First-principles data

ThGe (space group Fm-3m) was studied in GGA-PBEsol, where its bulk modulus equals 94 GPa.
Within r²SCAN, Sm3Si2B12 (space group Cmmm) (remark: 4f moments left out) is found to have a magnetic moment per atom of 0.00 Bohr magnetons per atom.
Li₂WMoAl₄ (space group P4/mmm) was studied in r²SCAN, where its magnetic moment per atom equals 0.02 Bohr magnetons per atom.
Within r²SCAN+D4, ZrTe₃ (space group C2/m) is found to have a formation energy per atom of -0.75 eV per atom.
CrTa₂Re₂O₁₅ (space group P-1) was studied in r²SCAN+rVV10, where its density equals 6.49 g/cm³ and its E_coh equals 6.11 eV per atom.
The (150) surface plane of TaB (space group Cmcm) was studied in GGA-PBEsol, where its work function equals 4.66 eV. As measured, TaB (Cmcm) has a work function of 2.89 eV.
Y₂O₂(CO₃) (space group Cmcm) was studied in r²SCAN+D4, where its volume equals 12.0 Å3/atom.
Within r²SCAN, Ta₃Ni₄Si₂ (space group Cmcm) is found to have a density of 12.01 g/cm³, a formation energy with respect to competing phases of 5 meV/atom, an E_coh of 6.34 eV per atom and a DOS(E_F) of 0.63 per eV per atom.
Al₆AsP₅ (space group Cm) was studied in DD-r²SCANH with spin-orbit coupling, where its offset of the lowest direct gap above the band gap computed with DD-r²SCANH equals 0.25 eV.
Within r²SCAN+rVV10, Li₂TeO₄ (space group Pbcn) is found to have a volume of 10.1 Å3/atom. When Li2TeO4 (P4122) is measured, the volume is 10.82 Å³/atom (diffraction).
Within r²SCANh, Ga₁₁Al₁₂Ge₂As₂₃ (space group P3m1) is found to have a calculated band gap of 0.84 eV.
Within r²SCAN+rVV10, a neutral Ag vacancy in Li3Ag4Cd6In7S20 (space group I-4) is found to have a total magnetic moment change ΔM upon vacancy formation of 0.00 μ_B.
Within r²SCAN+rVV10, the (11-20) surface plane of Cd₂Sb₄SiBr₈ (space group P3m1) is found to have a surface formation energy of 0.41 J/m^2.
The (013) surface plane of La₄O₄SeS₂ (space group Amm2) was studied in r²SCAN, where its surface formation energy equals 0.75 J/m^2.
Sn₇Ge₁₅IrO₄₄(PO₄) (space group P1) was studied in r²SCANh, where its calculated band gap equals 2.04 eV.
Sc2Ru3RhAl4 (space group P3m1) was studied in r²SCAN, where its density equals 6.02 g/cm³, its formation energy with respect to competing phases equals 290 meV/atom, its E_coh equals 5.20 eV per atom and its DOS(E_F) equals 0.44 per eV per atom.
GaOF (space group P4₁2₁2) (nonmagnetic calculation) was studied in r²SCAN+rVV10, where its volume equals 10.8 Å3/atom.
K2SeCl4 (space group I4/mmm) was studied in r²SCAN+rVV10, where its density equals 2.47 g/cm³, its formation energy with respect to competing phases equals 35 meV/atom and its E_coh equals 2.90 eV per atom.
Within r²SCAN, Rb₂NaTmF₆ (space group I4/m) is found to have a density of 4.72 g/cm³ and a formation energy with respect to competing phases of -14 meV/atom.
Within r²SCAN, the Na self-interstitial (Naᵢ) in NaGaSi₂O₆ (space group Pbcn) is found to have a single-atom sodium binding energy in the host of -2.20 eV, an insertion voltage for a single Na atom of -2.20 V, a net cell magnetic moment change ΔM for one added Na atom of 0.00 μ_B and an insertion voltage of the first Na atom of -2.20 V.
Within r²SCAN, K2MgSn (space group Cmcm) is found to have a volume of 37.4 Å3/atom.
Within r²SCAN, Rh₂HfSn (space group I4/mmm) is found to have a volume of 16.8 Å3/atom.
In₃Nb₂O₄ (space group P-3m1) was studied in r²SCAN+rVV10, where its density equals 7.46 g/cm³, its formation energy with respect to competing phases equals 51 meV/atom, its E_coh equals 5.50 eV per atom and its DOS(E_F) equals 0.22 per eV per atom.
Within r²SCAN, CrIr₃ (space group P6₃/mmc) is found to have a magnetic moment per atom of 0.32 Bohr magnetons per atom.
The (11-21) surface plane of TbPdIn (space group P-62m) was studied in RPBE, where its C adsorption energy (RPBE) equals 3.11 eV, its E_ads of CH₃ (RPBE) equals 0.64 eV and its RPBE-calculated ΔE_ads(C) − ΔE_ads(CH₃) equals 2.47 eV.
Within r²SCAN, Si₄P₂S₅ (space group P4₂/mcm) is found to have a calculated smallest valence-to-conduction band separation at the same k-point of 3.01 eV.
The (100) surface plane of TeSeO₄ (space group Pmc2₁) was studied in r²SCAN, where its valence band maximum below the vacuum level equals 6.81 eV.
Within r²SCAN, CsTlZnB₂O₅ (space group P-1) is found to have a shear modulus G of 9 GPa and a Young's modulus (Y) of 23 GPa.
Within DFT-LDA, AlN (space group P4₂/mnm) is found to have a magnetic moment per atom of 0.00 Bohr magnetons per atom.
Within GGA-PBEsol, the (021) surface plane of NbMoN₃ (space group Cmcm) is found to have a surface formation energy of 1.43 J/m^2.
Ni₅B₂ (space group C2/c) was studied in r²SCAN, where its density equals 8.26 g/cm³, its formation energy with respect to competing phases equals 0 meV/atom, its E_coh equals 5.35 eV per atom and its DOS(E_F) equals 0.46 per eV per atom.
Within r²SCAN, Ta₂WB₂ (space group P4/mbm) is found to have a density of 15.49 g/cm³, a formation energy with respect to competing phases of -24 meV/atom, an E_coh of 7.98 eV per atom and a DOS(E_F) of 0.19 per eV per atom.